Calculated properties

1. Sr2AlVO6 [Fm-3m, no. 225]: r²SCAN+rVV10 formation energy -3.20 eV per atom
2. Li2Pd2H3 [Cmmm]: r²SCAN formation energy -0.36 eV per atom
3. Na2LiAgAu2Se3 [C2/m, no. 12]: r²SCANh formation energy -0.73 eV per atom
4. GdYH2O2 [Pmc2_1, no. 26]: r²SCAN formation energy -2.45 eV per atom
5. Ga3Al5O12 [R3]: HSE06 formation energy -2.69 eV per atom
6. MnTi2GeO6 [R3, no. 146]: r²SCAN+U formation energy -2.56 eV per atom
7. Cu2ZnTi2Ta2O12 [P1]: r²SCAN+U formation energy -2.51 eV per atom
8. Bi4Fe3CrO12 [P1, no. 1]: r²SCAN formation energy -1.55 eV per atom
9. Tl2Zn3Te4 [Ibam]: r²SCAN+rVV10 formation energy -0.41 eV per atom
10. B2P2O7F2 [R-3, no. 148]: r²SCAN formation energy -2.54 eV per atom
11. Cr12O17 [C2, no. 5]: r²SCAN+U formation energy -2.26 eV per atom
12. Sr4Ca2Cd3Sb6 [Pm, no. 6]: r²SCAN+rVV10 formation energy -0.98 eV per atom
13. chalcopyrite copper indium ditelluride: HSE06 formation energy -0.43 eV per atom [experiment: formation enthalpy = -107.1 kJ/mol]
14. Ni3Sn [P63/mmc]: OFR2 formation energy -0.16 eV per atom [experiment: formation enthalpy = -0.243 eV per atom]
15. Li4Al2Ti5Nb4O25 [P1]: HSEsol formation energy -2.92 eV per atom
16. K3LiFeH6 [R-3c]: r²SCAN+rVV10 formation energy -0.28 eV per atom
17. Ti3Be2C4 [R-3m, no. 166]: r²SCAN formation energy -0.74 eV per atom
18. La2NiCu3Si4 [P-4m2, no. 115]: r²SCAN formation energy -0.65 eV per atom
19. SrPb3Se4 [Pm-3m, no. 221]: r²SCAN+rVV10 formation energy -1.10 eV per atom
20. wolframite indium orthotantalate [P2/c, no. 13]: r²SCAN formation energy -2.63 eV per atom
21. InGaTeO6 [P312, no. 149]: HSE06 formation energy -1.45 eV per atom
22. WFe2B3 [Cmcm, no. 63]: r²SCAN formation energy -0.27 eV per atom
23. ScMgB4 [Pmmm, no. 47]: r²SCAN formation energy -0.55 eV per atom
24. Ag2PbTe2 [P-3m1, no. 164]: r²SCAN formation energy -0.24 eV per atom
25. CaSn4Te5 [Imm2, no. 44]: r²SCAN+rVV10 formation energy -0.60 eV per atom
26. Cu3AgP8 [P21/c]: PBEsol formation energy -0.12 eV per atom
27. SnB4S7 [Pmn2_1, no. 31]: r²SCAN formation energy -0.48 eV per atom
28. silver niobium oxide [Pbcm, no. 57]: r²SCAN+rVV10 formation energy -2.12 eV per atom
29. NaHf3Pt3CuSn2Sb2 [R3m, no. 160]: r²SCAN formation energy -0.89 eV per atom
30. ScPt3B [P4mm]: r²SCAN formation energy -0.90 eV per atom
31. Ba3Ir2O9 [P6_3/mmc, no. 194]: HSE06 formation energy -1.68 eV per atom
32. NbO2 [P21/c]: optB86b-vdW formation energy -2.71 eV per atom [experiment: NbO2 (I41/a): formation enthalpy = -2.803 eV/atom (298 K)]